Calculations on Pb$_{4}$Si$_{3}$C in P3m1, trigonal with HSE12 yield a density of states within about 0.2 eV of the Fermi level of 0.104 states/eV per atom, a shear modulus (Hill average) of 34.75 GPa, a Young's modulus (Hill average) of 86.75 GPa, an elastic constant C11 of 106.4 GPa, an elastic constant C12 of 37.51 GPa and an elastic constant C13 of 23.75 GPa. Calculations on Pt$_{8}$Mn in I4/mmm, tetragonal (+4.5% shear strain between [100] and [001]) with DFT (PBEsol) yield a density of states within about 0.2 eV of the Fermi level of 1.190 states/eV per atom, a spin polarisation near the Fermi level of 26.61 %, a largest spin moment on one atom of 3.611 μB, an energy relative to the unstrained cell of 10.53 meV/atom and a shear stress of 5.090 GPa. Calculations on HfPt4 in I4/m with DFT (r2SCAN) yield a density of states within about 0.2 eV of the Fermi level of 0.917 states/eV per atom. With BEEF-vdW, we obtain for WZrS$_{4}$ in P$\bar{6}$m2, hexagonal a density of states within about 0.2 eV of the Fermi level of 0.314 states/eV per atom. With hybrid DFT (HSE06), we obtain for FeIr2Cd3 in P4/mmm (remark: not the ground state) a density of states within about 0.2 eV of the Fermi level of 0.212 states/eV per atom, a spin polarisation near the Fermi level of 7.90 % and a largest spin moment on one atom of 3.401 μB. With TM, we obtain for MoWTaSi$_{6}$ in Fmm2, orthorhombic a density of states within about 0.2 eV of the Fermi level of 0.273 states/eV per atom. Calculations on FeB-type hafnium monosilicide (+0.5% biaxial strain in the (100) plane) with DFT (PBEsol) yield a density of states within about 0.2 eV of the Fermi level of 0.220 states/eV per atom, an energy relative to the unstrained cell of 0.730 meV/atom and a mean in-plane stress, positive in tension of 1.435 GPa. Calculations on Ti$_{3}$N$_{2}$ in R3m, rhombohedral with M11-L yield a density of states within about 0.2 eV of the Fermi level of 0.542 states/eV per atom. With DFT (LDA), we obtain for CuW in Pmmn, orthorhombic a density of states within about 0.2 eV of the Fermi level of 0.453 states/eV per atom and a mean Fermi velocity of 5.084 10⁵ m/s. With r2SCAN+D3(BJ)-ATM, we obtain for BaLaV2O5 in P4/mmm a density of states within about 0.2 eV of the Fermi level of 0.634 states/eV per atom, a spin polarisation near the Fermi level of 84.84 % and a largest spin moment on one atom of 1.638 μB. Calculations on SnSi$_{7}$ in P3m1, trigonal (-1.6% uniaxial strain along [1-100]) with hybrid DFT (HSE06) yield a density of states within about 0.2 eV of the Fermi level of 0.032 states/eV per atom. Calculations on SnTiTe$_{4}$ in P3m1, trigonal (-1.5% biaxial strain in the (0001) plane) with r2SCAN+SOC yield a density of states within about 0.2 eV of the Fermi level of 0.432 states/eV per atom. Calculations on PtCaSr$_{2}$Ba in P4/mmm, tetragonal with DFT (r2SCAN) yield a density of states within about 0.2 eV of the Fermi level of 0.689 states/eV per atom, a Drude plasma energy (mean over directions) of 2.555 eV and a resistivity times mean free path, ρλ (mean over directions) of 32.72 10⁻¹⁶ Ω m². With DFT (PBEsol), we obtain for Ru (ruthenium metal) in R$\bar{3}$m, rhombohedral a density of states within about 0.2 eV of the Fermi level of 0.851 states/eV per atom, a mean Fermi velocity of 5.484 10⁵ m/s, a Drude plasma energy (mean over directions) of 7.608 eV, a Drude plasma energy (in the basal plane) of 8.511 eV, a Drude plasma energy (along c) of 5.365 eV and a resistivity times mean free path, ρλ (mean over directions) of 5.506 10⁻¹⁶ Ω m². In experiments on Ru (P63/mmc), the product of resistivity and mean free path is 5.06 10⁻¹⁶ Ω m² (film, by Fuchs' model, Fuchs-Sondheimer fit of resistivity against thickness). Calculations on VGe$_{2}$ (vanadium digermanide) in I4/mmm, tetragonal with DFT (PBEsol) yield a density of states within about 0.2 eV of the Fermi level of 0.425 states/eV per atom and a mean Fermi velocity of 4.850 10⁵ m/s. With rMS-RPBEl, we obtain for Si$_{4}$GePt$_{3}$ in R3, rhombohedral a density of states within about 0.2 eV of the Fermi level of 0.299 states/eV per atom. Calculations on In$_{2}$La$_{6}$NO in Fm$\bar{3}$m, cubic (on the lattice of La6Al2NO) with DFT (r2SCAN) (remark: doubtful) yield a density of states within about 0.2 eV of the Fermi level of 0.472 states/eV per atom. With LDA (VWN), we obtain for InPd$_{2}$Ta in P4/mmm, tetragonal a density of states within about 0.2 eV of the Fermi level of 0.657 states/eV per atom and a mean Fermi velocity of 4.940 10⁵ m/s. Calculations on SnZr$_{6}$Ag in P$\bar{6}$m2, hexagonal with DFT (LDA) yield a density of states within about 0.2 eV of the Fermi level of 1.033 states/eV per atom. Calculations on Ba2InAuAs2 in P-6m2 (on the lattice of Ba2AgAuAs2) with DFT (r2SCAN) yield a density of states within about 0.2 eV of the Fermi level of 0.582 states/eV per atom. Calculations on delta′-niobium mononitride with DFT (PBEsol) yield a density of states within about 0.2 eV of the Fermi level of 0.204 states/eV per atom, a mean Fermi velocity of 4.752 10⁵ m/s, a shear modulus (Hill average) of 211.5 GPa, a Young's modulus (Hill average) of 526.3 GPa, an elastic constant C11 of 620.3 GPa and an elastic constant C12 of 227.9 GPa. When NbN (hexagonal epsilon-NbN, P63/mmc) is measured, the shear modulus is 200.5 GPa (ceramic, 300 K, ultrasonic interferometry). When NbN (ε, hexagonal, P63/mmc) is measured, the Young's modulus is 480 GPa. With DFT (PBEsol), we obtain for Ni$_{2}$YGe in P6$_{3}$/mmc, hexagonal a density of states within about 0.2 eV of the Fermi level of 0.640 states/eV per atom, a shear modulus (Hill average) of 50.88 GPa, a Young's modulus (Hill average) of 131.2 GPa, an elastic constant C11 of 242.3 GPa, an elastic constant C12 of 105.8 GPa and an elastic constant C13 of 65.18 GPa. Calculations on PtTi$_{6}$As$_{2}$ in P$\bar{6}$2m, hexagonal with DFT (LDA) yield a density of states within about 0.2 eV of the Fermi level of 0.758 states/eV per atom. Calculations on ZrTiAg in I4mm (-1% uniaxial strain along [100]) with r2SCAN+D3(BJ) yield a density of states within about 0.2 eV of the Fermi level of 0.646 states/eV per atom, a mean Fermi velocity of 3.435 10⁵ m/s, an energy relative to the unstrained cell of 0.675 meV/atom and a uniaxial stress, positive in tension of -1.169 GPa.